DFT results

Crystal  Symmetry  Case  experimental value  Theory  Remark  Result
CdTiTeO6  P312  neutral Cu interstitial (Cu_i), simulation box of 27 atoms  -  DFT-HSE06  doubtful  calculated largest energy gap near the Fermi level 0.704 eV
WAs2  C2/m  -  -  DFT-PBEsol  -  N(E) within ~0.4 eV of EF 0.400 states/eV per atom
PtCu5Ni  P1  -  -  DFT (LDA)  doubtful: it includes the strain energy of another functional's geometry  excess enthalpy over a mechanical mixture of R-3 PtNi6 and R-3 PtCu6 6.689 meV atom⁻¹
Cs3GaF6  R-3  (11-20) surface, 13.4 Å film  -  DFT-HSE06  -  calculated band gap 6.96 eV
NaCaClBr2  Cmcm  (100) surface, 6.2 Å film  -  r²SCAN+D3(BJ)  doubtful: it includes the strain energy of another functional's geometry  surface energy γ 0.47 J m-2
MgYAu4Al2  R-3m  neutral Au vacancy (14-fold site), 32-atom cell  -  r²SCAN+rVV10  -  N(E) within ~0.4 eV of EF 0.365 states/eV per atom
Zr2NiAu3Al2  P3m1  neutral Al-on-Ni antisite defect (Al_Ni), vs. pure elements, 32 atoms/cell  -  r²SCAN-L  doubtful: it includes the strain energy of another functional's geometry  formation energy 0.83 eV
YPdAs  P31m  Al on the As site (Al_As) (next to 3 Pd and 6 Y), on 1 of 9 sublattice sites  -  DFT-HSE06  -  calculated E_LUMO − E_HOMO 0.000 eV
FeCo4  P-6m2  -  -  DFT-r2SCAN  doubtful: it includes the strain energy of another functional's geometry  enthalpy of formation 0.07 eV atom⁻¹
K2ScTlI6  R3  Ba on the K site (Ba_K) (site 1 of 2), on 1 of 8 sublattice sites  -  mTASK  -  total magnetic moment per cell 1 μB; largest single-site spin moment (m_max) 0.304 μB
LaNbO4  P2/c  (010) surface, 17.0 Å film  -  DFT-HSE06  -  electron affinity χ 2.81 eV
LaFeSi2  Cmcm  -  -  DFT-r2SCAN  -  enthalpy of formation -0.54 eV atom⁻¹
LaScAgGa  F-43m  (110) surface, 10.1 Å film  -  HISS  -  N(E) within ~0.2 eV of EF 0.539 states/eV per atom
SnGe7Si4  Pm  -  -  PET-OMAD-S (machine-learned potential)  -  Hill shear modulus 38.69 GPa; Young's modulus (Voigt–Reuss–Hill average) 97.64 GPa; Poisson's ratio νH in the Hill approximation 0.262; empirically estimated Vickers hardness 5.843 GPa
SnSCNF  Pnma  -  -  r²SCAN+rVV10  -  calculated largest energy gap near the Fermi level 3.037 eV; calculated E_LUMO − E_HOMO 3.037 eV
Mg3IrZn8  Cm  neutral C interstitial (C_i), vs. pure elements, 36 atoms/cell  -  DFT-r2SCAN  -  formation energy 3.02 eV
Mg6La2Si3  P31m  neutral Si-on-Mg antisite defect (Si_Mg) (7-fold site), vs. pure elements, 66 atoms/cell  -  DFT-r2SCAN  -  formation energy 1.16 eV
ThCoSb  F-43m  Ni on the Co site (Ni_Co), on 1 of 8 sublattice sites  -  DFT-r2SCAN  -  calculated largest energy gap near the Fermi level 0.677 eV; calculated E_LUMO − E_HOMO 0.000 eV
VTaNbC3  P3m1  neutral Ta-on-Nb antisite (site 2 of 2), 48-atom cell, from the pure elements  -  DFT-HSE06  doubtful: it includes the strain energy of another functional's geometry  formation energy -0.14 eV
AgIBr2(100) surface  C2/m  14.7 Å slab  -  SevenNet-0+D3(BJ) (machine-learned potential)  -  surface energy γ 0.18 J m-2
MoW3S6  Pm  -  -  DFT-r2SCAN  -  enthalpy of formation -0.66 eV atom⁻¹
MnPd10  C2/m  -  -  SevenNet-l3i5 (machine-learned potential)  -  bulk elastic modulus 148 GPa
InAlS3  P63/mmc  neutral In vacancy, 30-atom cell  -  DFT-PBEsol  doubtful: the moment doesn't fit the electron count, so bands are partly filled on this k-mesh  total magnetic moment per cell 1.677 μB; largest single-site spin moment (m_max) 0.183 μB
Ni3Ga2Al  P-3m1  Si on the Ga site (Si_Ga), on 1 of 12 sublattice sites  -  r²SCAN+SOC  -  energy of substitution -0.20 eV
ZrSn2S6  P-31m  -  -  HISS+SOC  -  calculated band gap 2.01 eV
PtNi12Sb3  P4/mmm  Co on the Ni site (Co_Ni) (site 5 of 5), Co doping level: 8.33%  -  DFT-r2SCAN  doubtful: the cells may be in different spin or electronic states, so their differences needn't come from the stated change  a 3.681 Å; lattice constant c 14.67 Å; average bond length at the dopant site (12 nearest neighbors) 2.606 Å; lattice volume change on a per-atom basis 0.604 %
Pd2Cd  P-1  -  -  PET-OMat-S (machine-learned potential)  -  volume per atom 16.8 Å3/atom
CdZn5SSe5  P3m1  In on the Zn site (In_Zn) (site 1 of 5), on 1 of 15 sublattice sites  -  r²SCAN+rVV10  -  energy of substitution 1.55 eV
La2BiTe(101) surface  I41/amd  11.6 Å slab  -  DFT-HSE06  -  calculated band gap 0.00 eV
MgPb2Sn2Se5(010) surface  Imm2  12.0 Å slab  -  DFT-HSE06  -  calculated minimum vertical band gap 1.361 eV
CeTe2  P4/nmm  -  ordered moment 0.98 μB (for Ce, neutron powder diffraction)  DFT-r2SCAN  -  N(E) within ~0.4 eV of EF 1.071 states/eV per atom; near-EF spin polarization 86.17 %; largest single-site spin moment (m_max) 0.966 μB
Hf6Zn7  R-3m  (10-11) surface, 8.8 Å film  -  vdW-DF3-opt2  doubtful: it includes the strain energy of another functional's geometry  surface energy γ 2.00 J m-2